Calculated properties

According to GLLB-SC, monoclinic hafnia in #14 (under 2.5 GPa) has a computed lowest direct band-gap energy E_dir of 7.088 eV. When HfO2 (monoclinic, P21/c) at ambient pressure is measured, the smallest direct gap is 5.61 eV (powder, 300 K, diffuse reflectance).
According to GW (G₀W₀@PBE), ordered Ge0.5Si0.5O2 in #65 (lattice fixed to that of TiSiO4) has a computed lowest direct band-gap energy E_dir of 4.348 eV.
According to DFT-r2SCAN, ScInO3 in #161 (+1% (10-10) biaxial strain, out-of-plane dimension fixed) has a computed lowest direct band-gap energy E_dir of 3.384 eV.
According to r2SCAN+rVV10, SnZnSSe in #187 has a computed lowest direct band-gap energy E_dir of 1.277 eV.
At the DFT-PBE level, Hf3SiO8 in #215 shows a computed lowest direct band-gap energy E_dir of 4.282 eV.
According to HSE06@PBE, a sheet of ordered W0.5Mo0.5S2 has a computed lowest direct band-gap energy E_dir of 2.286 eV.
At the DFT-HSE06 level, HfSnS4 in #164 shows a computed lowest direct band-gap energy E_dir of 2.461 eV.
At the WC level, In2GaAlO6 in #146 (ε_biax = +1.6% in the (0001) plane) shows a computed lowest direct band-gap energy E_dir of 1.746 eV.
At the HSE06@PBE level, GaAl4Sb5 in Imm2 (-1.5% biaxial strain in the (010) plane) shows a computed lowest direct band-gap energy E_dir of 1.609 eV. Measurements on Al0.8Ga0.2Sb (alloy, F-43m) find a band gap of 1.49 eV (300 K, cast ingot, p-type 8.6e17 to 2.8e18 cm-3, optical).
According to HSE06@PBE, LaYO3 in P-3m1 has a computed lowest direct band-gap energy E_dir of 5.783 eV.
At the DFT-PBE level, wurtzite ZnSe in P63mc (+0.5% uniaxial strain along [0001]) shows a computed lowest direct band-gap energy E_dir of 1.186 eV. Experimentally, unstrained ZnSe (wurtzite, P63mc) has a band gap of 2.8 eV (300 K, direct).
According to DFT-r2SCAN, Na3ClI2 in P-3m1 (-1.5% biaxial strain in the (0001) plane) has a computed lowest direct band-gap energy E_dir of 3.956 eV.